| Crystal | Space group | Case | Theory | Remark | Result | observed |
|---|---|---|---|---|---|---|
| AlGaCu | #107 | - | RPA@r2SCAN | - | formation energy -0.02 eV per atom | - |
| In3B2P4Sb | #160 | - | DFT-LDA | doubtful: it includes the strain energy of another functional's geometry | formation energy 0.11 eV per atom | - |
| CdGeAs2 | #115 | - | r2SCAN meta-GGA | - | formation energy -0.08 eV per atom | CdGeAs2 (I-42d): formation enthalpy = -64.8 kJ/mol, or -0.168 eV/atom |
| InPd3 | #221 | - | DFT (PBEsol) | - | formation energy -0.44 eV per atom | InPd3 (I4/mmm): formation enthalpy = -212.6 kJ/mol (powder, 320 K, liquid-tin solution calorimetry) |
| W2O2I3Br5 | P1 | - | HISS+SOC | doubtful: it includes the strain energy of another functional's geometry | energy of mixing from WOBr4 and WOI4 in the I4 structure 4.074 meV/atom | - |
| InCuAuPt | #22 | - | r2SCAN meta-GGA | - | volume 16.1 Å³ per atom | - |
| TiSrP2O8 | #12 | keeping the SrHfP2O8 lattice | HSE06 hybrid DFT | - | theoretical band gap 4.15 eV | unstrained TiSrP2O8 (phase not stated): optical gap = 3.6 eV (UV absorption edge, UV-Vis absorption) |
| AuBa | #166 | - | DFT-LDA | - | volume 37.7 Å³ per atom | AuBa (Pnma): volume = 32.83 Å³/atom (diffraction) |
| CaTe | #194 | [1-100] axis strained uniaxially by +1% | PET-OMat-S+D3(BJ) (machine-learned potential) | - | mean lattice thermal conductivity at 300 K 5.622 W/(m K); lattice thermal conductivity across the c axis at 300 K 5.187 W/(m K); lattice thermal conductivity along the c axis at 300 K 6.494 W/(m K); mean lattice thermal conductivity at 300 K with a single isotope of each element 5.806 W/(m K) | - |
| NiAl4Pb | P4/mmm | - | DFT-LDA | - | density of states within about 0.2 eV of the Fermi level 0.384 states/eV per atom | - |
| In5GaP5Sb | Pmm2 | - | DFT (PBEsol) | - | shear modulus (Hill average) 30.00 GPa; Young's modulus (Hill average) 77.70 GPa; Poisson's ratio (Hill average) 0.295; Vickers hardness (empirical estimate) 4.529 GPa; longitudinal speed of sound in a polycrystal 4.574 km/s; transverse speed of sound in a polycrystal 2.466 km/s | - |
| Zr2SiGeO8 | #119 | - | r2SCAN meta-GGA | - | highest zone-centre vibration of the computed cell 976.1 cm⁻¹; energy of mixing from ZrSiO4 and ZrGeO4 in the I41/amd structure 6.480 meV/atom | - |
| V2Pt | Fmmm | on the lattice of V2Ni | DFT (PBEsol) | - | density of states within about 0.2 eV of the Fermi level 0.873 states/eV per atom; mean Fermi velocity 3.687 10⁵ m/s | - |
| Ag4SiGeSe6 | #8 | - | r2SCAN meta-GGA | - | volume 25.2 Å³ per atom | - |
| AuZr7 | #123 | keeping the Nb7Au lattice | DFT (PBEsol) | - | density of states within about 0.2 eV of the Fermi level 0.887 states/eV per atom | - |
| SnC | #136 | uniaxial ε_[001] = +1%, ε_⊥ = 0 | r2SCAN meta-GGA | - | mean distance to the nearest neighbour 2.168 Å; shortest distance from C to its first shell of neighbours 2.168 Å; longest distance from C to its first shell of neighbours 2.220 Å | - |
| YHfNbO6 | P-31c | - | vdW-DF3-opt1 | - | bulk modulus 159 GPa | - |
| SnNiRhHf | #216 | - | HISS | - | volume 15.9 Å³ per atom | - |
| fcc Al | - | [111] axis strained uniaxially by -2.4% | r2SCAN meta-GGA | doubtful: the k-mesh, or the interpolation on it, may be too coarse | energy relative to the unstrained cell 4.119 meV/atom; uniaxial stress, positive in tension -4.199 GPa | - |
| Au4ZnSc | #65 | - | DFT (PBEsol) | - | volume 17.0 Å³ per atom | - |
| AgPdSrBa | #38 | (001) biaxial strain, ε = +2% | HSE06 hybrid DFT | - | density of states within about 0.2 eV of the Fermi level 0.455 states/eV per atom; mean Fermi velocity 5.410 10⁵ m/s; energy relative to the unstrained cell 3.756 meV/atom; mean in-plane stress, positive in tension 0.902 GPa | - |
| AlGa2YN4 | #25 | - | DFT (PBEsol) | - | formation energy -0.93 eV per atom | - |
| Al2CuAgS4 | #121 | - | r2SCAN meta-GGA | - | mean electron effective mass 0.25 electron masses | - |
| Ruddlesden-Popper SnBa2O4 | - | [100] axis strained uniaxially by +3% | HSE06 hybrid DFT | - | theoretical band gap 4.22 eV | - |
| NaBC | #187 | - | DFT (PBEsol) | - | lowest optical phonon at the zone centre (negative if imaginary) 223.5 cm⁻¹ | - |
| WMoGa2O8F2 | #115 | - | DSH | - | theoretical smallest direct gap 6.781 eV | - |
| Cd8S3Se5 | #160 | - | Stillinger-Weber (force field) | - | volume 26.6 Å³ per atom | - |
| CdZrO3 | Pnma | - | SevenNet-0 (machine-learned potential) | - | shear modulus (Hill average) 63.95 GPa; Young's modulus (Hill average) 169.3 GPa; Poisson's ratio (Hill average) 0.324; longitudinal speed of sound in a polycrystal 6.205 km/s; transverse speed of sound in a polycrystal 3.169 km/s; elastic Debye temperature 448.1 K | - |
| Sn2PbMgTe4 | #10 | - | r2SCAN meta-GGA | - | formation energy -0.47 eV per atom | - |
| TiZrHfBa3O9 | #156 | (0001) biaxial strain, ε = -1% | HSE06 hybrid DFT | - | theoretical band gap 4.17 eV | - |
| Ga3InP3Sb | #160 | - | MACE-MPA-0 (machine-learned potential) | - | lowest optical phonon at the zone centre (negative if imaginary) 32.98 cm⁻¹ | - |
| Rh2TaHf | #2 | - | HSE06 hybrid DFT | - | density of states within about 0.4 eV of the Fermi level 0.473 states/eV per atom; shear modulus (Hill average) 50.01 GPa; Young's modulus (Hill average) 139.4 GPa; highest zone-centre vibration of the computed cell 216.4 cm⁻¹; Poisson's ratio (Hill average) 0.394; longitudinal speed of sound in a polycrystal 4.511 km/s | - |